Simulation summary

compound	symmetry	system	functional	remark	result	expt.
palladium silicide (Pd2Si)	#189	pressure: 5 GPa	PET-OMat-S (machine-learned potential)	-	lowest optical phonon at the zone centre (negative if imaginary) 27.93 cm⁻¹	-
PtSe2	-	sheet	PBEsol	-	computed smallest direct gap 1.550 eV	-
antifluorite K2PtCl6	Fm-3m	-	PET-OMat-S (machine-learned potential)	-	volume 27.9 Å³ per atom	volume 25.69 Å³/atom (293 K, diffraction)
GST (Ge2Sb2Te5)	#8	+3% strain along the [001] axis, no transverse cell relaxation	HSE06	doubtful: the gap is so narrow that the bands may be crossed or inverted	computed smallest direct gap 0.250 eV	unstrained Ge2Sb2Te5 (hexagonal, P-3m1): optical gap 0.5 eV